{"compound": "NaCr2F6", "space_group": "P1", "method": "r2SCAN+U", "remark": "the magnetic order is undecided", "magnetic moment [μB/atom]": 0.00}
{"compound": "Cs4KGdS4", "space_group": "I-4", "method": "DFT-PBE", "theoretical lowest direct bandgap [eV]": 2.31}
{"compound": "Gd2OS2", "space_group": "P21/c", "measured": "volume 19.89 Å³/atom (293 K, diffraction)", "method": "DFT-PBE", "V/N [A^3/atom]": 20.2}
{"compound": "UPtSi", "space_group": "Pnma", "method": "DFT-PBE", "mass per unit volume [g cm⁻³]": 13.68, "energy relative to competing phases [meV/atom]": 16, "cohesive energy E_c [eV atom⁻¹]": 6.17, "total DOS at the Fermi energy [per eV per atom]": 1.45}
{"compound": "Ta3Mn5Sn2", "space_group": "R-3m", "method": "DFT (r2SCAN)", "mass per unit volume [g cm⁻³]": 10.99, "energy relative to competing phases [meV/atom]": 60, "cohesive energy E_c [eV atom⁻¹]": 4.69, "total DOS at the Fermi energy [per eV per atom]": 0.46}
{"compound": "double perovskite Ba2MnMoO6", "space_group": "Fm-3m", "method": "r2SCAN+U", "formation energy [eV atom⁻¹]": -2.66}
{"compound": "L12 CoNi3", "space_group": "Pm-3m", "measured": "Co0.25Ni0.75 (alloy, Fm-3m): saturation moment per atom 0.89 μB; CoNi3 (alloy, Fm-3m): ordered moment 1.9 μB (for Co, neutron diffuse scattering)", "method": "DFT (r2SCAN)", "highest magnetic moment on any atom [μ_B]": 1.95, "saturation magnetic polarisation J_s [T]": 1.12, "magnitude of the spin polarization at the Fermi level [%]": 77, "energy change from FM to the most stable non-FM ordering [meV per magnetic atom]": 86}
{"compound": "Cs2PoI6", "space_group": "Fm-3m", "measured": "volume 45.52 Å³/atom (diffraction)", "method": "r2SCAN+rVV10", "V/N [A^3/atom]": 45.5}
{"compound": "LaPS", "space_group": "P21/m", "method": "hybrid DFT (HSE06)", "theoretical lowest direct bandgap [eV]": 1.19}
{"compound": "CoGa3O6", "space_group": "P-1", "method": "r2SCAN+U", "formation energy [eV atom⁻¹]": -1.88}
{"compound": "Mg3SbAs", "space_group": "P63mc", "method": "HSE06+D3", "formation energy [eV atom⁻¹]": -0.56}
{"compound": "BaHgPb", "space_group": "P-6m2", "method": "DFT (r2SCAN)", "mass per unit volume [g cm⁻³]": 8.93, "energy relative to competing phases [meV/atom]": 31, "cohesive energy E_c [eV atom⁻¹]": 2.39, "total DOS at the Fermi energy [per eV per atom]": 0.07}